DFT results

According to DFT (r2SCAN), tetragonal zirconium orthosilicate [I4_1/amd] (+1% biaxial strain in the (110) plane) has a calculated energy gap of 5.17 eV. Experiment gives unstrained ZrSiO4 (I41/amd) a band gap of 7.1 eV (estimate from synchrotron-excited luminescence spectra).
According to r2SCAN+rVV10, trigonal Ti2Ru [P-3m1] has a formation enthalpy of -0.54 eV/atom.
According to HISS+SOC, ScPt5Sb [P4/mmm] (+1.2% uniaxial strain along [100]) has a calculated energy gap of 0.00 eV.
According to DFT (PBEsol), monoclinic potassium tetratitanate [C2/m] (-2.4% uniaxial strain along [010]) has a volume per atom of 13.1 Å3/atom.
According to N12, orthorhombic Nb3Ru4Ge4 [Immm] (remark: doubtful: it includes the strain energy of another functional's geometry) has a formation enthalpy of -0.42 eV/atom.
According to DFT (r2SCAN), tetragonal TaMnPd6 [P4/mmm] has a C13 of 144.6 GPa, a C33 of 260.9 GPa, a C44 of 107.8 GPa, a max. atomic spin moment ms of 4.370 μ_B, an orbital magnetic moment of the most magnetic element of 0.010 μ_B and a Voigt-Reuss-Hill Poisson ratio ν_VRH of 0.299.
At the MACE-MPA-0 (machine-learned potential) level, orthorhombic SnZn3S2Se2 [Cmm2] shows a volume per atom of 24.1 Å3/atom.
At the DFT (r2SCAN) level, SrCoPdO6 [P-31m] (-2% uniaxial strain along [0001]) (remark: doubtful) shows an E_strain of 1.532 meV atom⁻¹.